Simulation summary

With BEEF-vdW, we obtain for Ga-site Pb in Ti-Co-Pd-Ga compound TiCoPdGa (I-4m2, tetragonal) (substituted fraction x = 1/8) a density of states within about 0.4 eV of the Fermi level of 0.717 states/eV per atom.
Calculations on a neutral C vacancy (site 1 of 5) in C5SiTa4Zr2 (Pm, monoclinic) (24-atom supercell) with HSE yield a density of states within about 0.4 eV of the Fermi level of 0.304 states/eV per atom.
With r²SCAN, we obtain for the (11-20) surface of magnesium titanium carbide (MgTi2C) (P6_3/mmc, hexagonal) (slab thickness = 7.7 Å) a calculated band gap of 0.00 eV.
In the lab, bulk O4ScV (I41/amd) shows an optical gap of 3.49 eV (77 K, lowest band of the luminescence excitation spectrum). Calculations on a scheelite-type O4ScV(001) slab (slab thickness = 7.9 Å) with GGA-PBEsol yield a calculated band gap of 2.41 eV.
With r²SCAN, we obtain for a neutral Sc vacancy (site 1 of 3) in yttrium scandium indium nitride (Y2Sc3InN6) (Pm, monoclinic) (24-atom supercell) a mean outward shift of the defect site's first shell of neighbours of 0.187 Å and a largest shift of a host atom of 0.212 Å.
Calculations on a sheet of HgVO3 (P-1) (1 layer) with r2SCAN+D3(BJ) yield an electron affinity of 5.41 eV.
With AM05, we obtain for vanadium-site W (8-fold site) in vanadium manganese silicide (V3Mn4Si) (R-3m, rhombohedral) (substituted fraction x = 1/12) (remark: doubtful: it includes the strain energy of another functional's geometry) a substitution energy of 0.59 eV.
With HSE, we obtain for a neutral Cu interstitial in Ga3P2As (Cc) (36-atom cell, from the pure elements) (remark: doubtful: it includes the strain energy of another functional's geometry) a formation energy of 2.43 eV.